orthorhombic K$_3$F$_2$Br in Immm, orthorhombic, (010) surface plane, 13.1 Å thick / HSE12 / calculated minimum direct band gap 5.198 eV
rhombohedral Mg$_4$CdTe$_5$ in R3m, rhombohedral, (11$\bar{2}$0) surface plane, 6.8 Å thick / vdW-DF-C09 / calculated minimum direct band gap 2.357 eV
tetragonal ZnTe in P4$_2$/mnm, tetragonal, (100) surface plane, 7.4 Å thick / PBEsol / calculated minimum direct band gap 0.834 eV; vs lab value: bulk ZnTe (cubic, F-43m): band gap = 2.2 eV (298 K)
monoclinic Pb$_4$SSe$_3$ in P2$_1$/m, monoclinic, (100) surface plane, 8.6 Å thick / HISS / calculated minimum direct band gap 1.923 eV
Tl2Te3 in C2/c, (010) surface, 6.5 Å film / HSE06 / calculated minimum direct band gap 1.243 eV; vs lab value: bulk Tl2Te3 (C2/c): band gap = 0.7 eV (single crystal, conductivity and Hall effect)
monoclinic Zn$_3$Se$_2$Te in Cc, monoclinic, (010) surface plane, 12.3 Å thick / r2SCAN+D4 / calculated minimum direct band gap 2.179 eV
orthorhombic CdZn$_4$SeTe$_4$ in Imm2, orthorhombic, (100) surface plane, 8.6 Å thick / HSEsol / calculated minimum direct band gap 2.485 eV
monoclinic Lu$_2$Si$_2$O$_7$ in P2$_1$/c, monoclinic, (010) surface plane, 5.3 Å thick / HSE06 / calculated minimum direct band gap 5.139 eV; vs lab value: bulk Lu2Si2O7 (C2/m): optical gap = 7.15 eV (10 K, exciton peak in synchrotron VUV luminescence excitation)
monoclinic BiAlTe$_3$ in P2$_1$/m, monoclinic, (010) surface plane, 4.1 Å thick / HSE06 / calculated minimum direct band gap 2.471 eV
HgZnS$_2$, film, in (100) orientation,, ≈10-Å-thick layer, indices in the ordered crystal's lattice basis / HSE06 / calculated minimum direct band gap 2.307 eV
InAlAsSb in Pmn21, (110) surface, 3.7 Å film / optB86b-vdW / calculated minimum direct band gap 1.670 eV
cubic Li$_2$S, (110) surface plane, 22.1 Å thick / HSE06@PBE / calculated minimum direct band gap 4.426 eV
orthorhombic Cd$_3$HgSe$_4$ in Pmn2$_1$, orthorhombic, (110) surface plane, 11.3 Å thick / PBEsol / calculated minimum direct band gap 1.057 eV
tetragonal BaCaPb in P4/nmm, tetragonal, (101) surface plane, 13.3 Å thick / HISS (remark: doubtful: the gap is so narrow that the bands may be crossed or inverted) / calculated minimum direct band gap 0.223 eV
monoclinic CoAsO$_4$ in C2/m, monoclinic, 2D slab, 1 monolayer / HSE06+D3 / calculated minimum direct band gap 4.604 eV
In4NP3, (11-20) film, about 10 Å thick, with As for the outermost P / PBEsol / calculated minimum direct band gap 0.584 eV
orthorhombic TlHgCl$_3$ in Pnma, orthorhombic, (010) surface plane, 8.6 Å thick / HSE06 / calculated minimum direct band gap 3.998 eV; vs lab value: bulk TlHgCl3 (Pnma): band gap = 2.74 eV (single crystal, 292 K, optical absorption edge)
cubic NiSeS in P2$_1$3, cubic, (001) surface plane, 8.5 Å thick / HISS (remark: doubtful) / calculated minimum direct band gap 0.993 eV
monoclinic Ba$_2$Ir$_3$O$_8$ in C2/m, monoclinic, (110) surface plane, 11.1 Å thick / r2SCAN (remark: doubtful: the gap is so narrow that the bands may be crossed or inverted) / calculated minimum direct band gap 0.130 eV
tetragonal Cs$_2$TlVSe$_4$ in I$\bar{4}$2m, tetragonal, (001) surface plane, 11.5 Å thick / HISS / calculated minimum direct band gap 1.993 eV
rhombohedral Sn$_2$Ge$_3$Se$_2$Te$_3$ in R3m, rhombohedral, (11$\bar{2}$0) surface plane, 8.3 Å thick / HISS / calculated minimum direct band gap 1.417 eV
trigonal Rb$_3$HCl$_2$ in P$\bar{3}$m1, trigonal, (10$\bar{1}$0) surface plane, 11.7 Å thick / HSE12 / calculated minimum direct band gap 3.777 eV
trigonal Al$_2$Si$_2$P$_3$Br$_3$ in P31m, trigonal, 2D slab, number of layers: 3 / GW (G0W0@r2SCAN) / calculated minimum direct band gap 3.309 eV
LiAuS2 in C2/m, (010) surface, 12.4 Å film / LDA / calculated minimum direct band gap 0.460 eV